A neutral Nb-on-Ta antisite in TaNbCo6 (P4/mmm) (32-atom cell) was studied in PBE, where its electronic density of states near the Fermi level (within about 0.4 eV) equals 1.091 states/eV per atom.
A B_{C} center (site 1 of 4) in GeSi2C2Sn (P3m1, #156) (substitution level 1/12) was studied in r2SCAN+rVV10, where its electronic density of states near the Fermi level (within about 0.4 eV) equals 0.072 states/eV per atom.
Within r²SCAN, Ca substituting for Sr in Sr2TiFeO6 (Fm-3m) (1 in 8) is found to have an electronic density of states near the Fermi level (within about 0.4 eV) of 0.160 states/eV per atom, a spin polarization near EF of 88.33 %, a net μ_spin per cell of 16 μB and a maximum site-projected spin moment of 3.248 μB.
BiRh4ZrLi2 (R-3m, #166) was studied in PBEsol, where its electronic density of states near the Fermi level (within about 0.4 eV) equals 0.339 states/eV per atom.
Cr2Te3 (R-3, #148) was studied in PBE, where its electronic density of states near the Fermi level (within about 0.4 eV) equals 0.347 states/eV per atom, its spin polarization near EF equals 75.88 % and its maximum site-projected spin moment equals 3.175 μB. As measured, Cr2Te3 (P-31c) has an ordered moment of 2.78 μB (for Cr, the largest of three Cr sites, by neutron scattering, on a single crystal).
Within PBEsol, a neutral Va_{Hf} center in face-centered cubic Hf (27 atoms/cell) is found to have an electronic density of states near the Fermi level (within about 0.4 eV) of 1.330 states/eV per atom.
Within PBEsol, Ru3LaGe2 (P6/mmm, #191) is found to have an electronic density of states near the Fermi level (within about 0.4 eV) of 0.908 states/eV per atom.
Within WC, Cu2CaSrO4 (I4/mmm, #139) is found to have an electronic density of states near the Fermi level (within about 0.4 eV) of 0.200 states/eV per atom.
A Ta_{Hf} center (next to 5 S and 1 Se) in Hf2S2SeTe (Pm, #6) (substitution level 1/8) was studied in optB88-vdW, where its electronic density of states near the Fermi level (within about 0.4 eV) equals 0.408 states/eV per atom.
PbBi2La (P4/mmm, #123) was studied in PBEsol, where its electronic density of states near the Fermi level (within about 0.4 eV) equals 0.612 states/eV per atom and its highest Gamma-point phonon wavenumber of the calculated cell equals 110.2 cm-1.
Within PBE, Lu2SeS (P4/mmm, #123) is found to have an electronic density of states near the Fermi level (within about 0.4 eV) of 0.428 states/eV per atom and an alloy formation enthalpy from the Fm-3m parent compounds LuS and LuSe of 28.18 meV atom⁻¹.
Within PBE, a neutral Va_{O} center in perovskite CrSrO3 (40 atoms/cell) (remark: doubtful) is found to have an electronic density of states near the Fermi level (within about 0.4 eV) of 0.519 states/eV per atom.